First-principles data

Within WC, gallium vanadate (#12) (remark: doubtful) is found to have a conduction-band effective mass of 1.57 m0.
Within PBEsol, ZrV₃B₄ (#25) is found to have a frequency of the lowest Γ-point optical mode (negative values denote imaginary frequencies) of 158.6 1/cm, a λep of 0.213 and a conduction-electron mean free path at 300 K of 9.698 nm.
FeNi₄ (#71) (-1.5% equibiaxial strain in (100)) was studied in HSE06, where its average volume per atom equals 11 Å³ per atom.
Within r2SCAN+SOC, HfTa₂V₃C₃ (#156) is found to have an average volume per atom of 13 Å³ per atom.
Within PET-OMat-S (machine-learned potential), K₂CaSnS₄ (#10) is found to have an average volume per atom of 26 Å³ per atom.
HfV₃Ru₄ (#123) was studied in OFR2, where its average DOS within approximately ±0.2 eV of the Fermi level equals 0.986 states/eV per atom, its DOS spin polarization near EF equals 49.55 % and its largest atomic spin magnetic moment equals 1.330 μ_B.
BaMn₂P₂ (#164) was studied in PET-OMat-S (machine-learned potential), where its frequency of the lowest Γ-point optical mode (negative values denote imaginary frequencies) equals 100.3 1/cm.
Within HSE06, La₂Ag₃NiAl₂ (#156) (in the La₂Pd₃NiAl₂ lattice) is found to have a calculated energy gap of 0.0 eV.
Within B3LYP, Al₃GaP₂Bi₂ (#5) (remark: doubtful: it includes the strain energy of another functional's geometry) is found to have an alloy formation enthalpy from the I-42d parent compounds Al₂PBi and Ga₂PBi of 1.289 meV/atom.
Within PBEsol, c-boron phosphide (-0.8% axial strain in the [001] direction) is found to have a calculated Eg (direct) of 3.291 eV. In the lab, BP (F-43m) shows a smallest direct gap of 4.25 eV (film, photo- and electroreflectance).
Within LAK, BaSrAu2 (P4/mmm) is found to have an average DOS within approximately ±0.2 eV of the Fermi level of 0.800 states/eV per atom.
Sr2SnO2Se2 (C2/m) was studied in SevenNet-l3i5 (machine-learned potential), where its θD from elastic constants equals 225.0 K.
TiRu₂NiAl₂ (#65) was studied in PET-OMat-S (machine-learned potential), where its average volume per atom equals 13 Å³ per atom.
Within HSEsol+SOC, Pd₃In (#25) (in the Pd₃Ag lattice) is found to have an average DOS within approximately ±0.2 eV of the Fermi level of 0.378 states/eV per atom and an avg. Fermi velocity vF of 6.334 10⁵ m/s.
Ti3Rh (Pm-3m) was studied in r2SCAN, where its average volume per atom equals 16 Å³ per atom.
Within r2SCAN, Ta₃In (#123) (+2.4% axial strain in the [001] direction) is found to have a resistivity ρ at 300 K of 28 uOhm cm.